DFT results

monoclinic CoGe (C2/m) / MACE-MPA-0 (machine-learned potential) / volume per atom 13.2 A^3/atom
Ba4TiSn3O12 (Im-3m, cubic) / rigid-ion Morse (force field) / volume per atom 13.7 A^3/atom
Mo2Ga5 (P4/mbm, tetragonal) / PBEsol / volume per atom 15.8 A^3/atom
CoPd (R-3m, rhombohedral), +1% uniaxial strain parallel to [0001] / PET-OMat-S (machine-learned potential) / volume per atom 13.4 A^3/atom
rock-salt CsCl (Fm-3m) / r2SCAN / volume per atom 42.9 A^3/atom [experiment: volume 43.24 Å³/atom (diffraction)]
NbTi5C2N2 (C2, monoclinic), (001) plane strained biaxially by +2% / GFN1-xTB (tight binding) / volume per atom 10.8 A^3/atom
Y2In3Al2N7 (R3m, rhombohedral) / PET-OMAD-S+D3(BJ) (machine-learned potential) / volume per atom 11.6 A^3/atom
Bi2SbSe3 (P3m1, trigonal), (0001) plane strained biaxially by -1% / PBE+D3(BJ) / volume per atom 28.1 A^3/atom
GeSi5C6 (P3m1, trigonal), +1.5% uniaxial strain parallel to [11-20] / PBEsol / volume per atom 10.7 A^3/atom
TiTaNb2N4 (P3m1), -1.5% biaxial strain in the (0001) plane / r²SCAN+D3(BJ) / volume per atom 10.0 A^3/atom
PdO2 (P42/mnm), at 8 GPa / CHGNet 0.3.0 (machine-learned potential) / volume per atom 10.7 A^3/atom
Eu2Pt2In (C2/c, monoclinic) / PBE+U / volume per atom 25.0 A^3/atom
InAlGe (P63/mmc, hexagonal), at a pressure of 4 GPa / SevenNet-l3i5 (machine-learned potential) / volume per atom 19.6 A^3/atom
vanadium pentasulfide (V2S5) (I4/mmm, tetragonal) / PET-OMAD-S (machine-learned potential) / volume per atom 28.2 A^3/atom
B8 aluminum phosphide / PBE / volume per atom 16.2 A^3/atom
Pt3CoGeSi3 (Pm, monoclinic), (001) plane strained biaxially by -1% / r2SCAN / volume per atom 14.3 A^3/atom
yttrium tantalate (YTaO4) (I-4m2, tetragonal) / r2SCAN / volume per atom 14.7 A^3/atom [experiment: YTaO4 (P2/c): volume 12.25 Å³/atom (diffraction)]
AsAlN2 (P3m1, trigonal) / LDA / volume per atom 13.3 A^3/atom
Ba2CdGeO5 (Pmm2, orthorhombic) / PBE / volume per atom 17.3 A^3/atom
zirconium nitride (ZrN) (P63/mmc, hexagonal) / PBE / volume per atom 12.2 A^3/atom [experiment: ZrN (Fm-3m): volume 11.99 Å³/atom (diffraction)]
Cs2TlLaCl6 (Fm-3m, cubic) / PET-MAD-S 1.6 (machine-learned potential) / volume per atom 39.1 A^3/atom
K2NaAlF6 (Fm-3m), +2% biaxial strain in the (110) plane / PBE+D3 / volume per atom 14.3 A^3/atom [experiment: unstrained K2NaAlF6 (Fm-3m): volume 13.36 Å³/atom (diffraction)]
Ga4S3Te3 (Immm, orthorhombic), at a pressure of 4 GPa / PET-OMat-S (machine-learned potential) / volume per atom 21.4 A^3/atom
Hf2Ti2NbN5 (R3m) / LDA / volume per atom 10.2 A^3/atom
CuAl2B6 (C2/m, monoclinic) / PBEsol / volume per atom 8.4 A^3/atom
HfSn3O8 (Cmmm, orthorhombic) / PBEsol / volume per atom 12.3 A^3/atom
Pt2Mo-type VNi2 (Immm) / LDA / volume per atom 10.6 A^3/atom [experiment: volume 11.57 Å³/atom (diffraction)]
GeTi2O6 (C2, monoclinic) / PBEsol / volume per atom 17.1 A^3/atom
Ni8GeSi7 (Pm, monoclinic) / r2SCAN / volume per atom 12.1 A^3/atom
Cd3ZnS4 (Cm, monoclinic) / PET-MAD-S 1.6 (machine-learned potential) / volume per atom 23.8 A^3/atom
Fe6ZnSi (P2/m, monoclinic), +0.8% uniaxial strain parallel to [100] / PBE / volume per atom 11.8 A^3/atom
Ta (I4/mmm) / MACE-MPA-0 (machine-learned potential) / volume per atom 18.5 A^3/atom [experiment: Ta (P-421m): volume 18.34 Å³/atom (diffraction)]